DFT results

formula & symmetry & case & method & remark & mean atomic volume [Å3/atom] & experiment \\
\hline
AlPO$_{4}$ (aluminium phosphate) & Cmcm & - & r²SCAN & - & 9.6 & AlPO4 (P3121): volume = 12.89 Å³/atom (diffraction) \\
C$_{12}$H$_{12}$N$_{2}$Te$_{2}$ & P$\bar{1}$ & at a pressure of 6 GPa & r²SCAN+D3(BJ) & - & 8.9 & C12H12N2Te2 (P-1) at ambient pressure: volume = 11.63 Å³/atom (93 K, diffraction) \\
AuAlO2 & I-42d & - & r²SCAN & - & 12.9 & - \\
PbWF$_{6}$ & I4/m & - & MACE-MPA-0 (machine-learned potential) & doubtful & 22.9 & - \\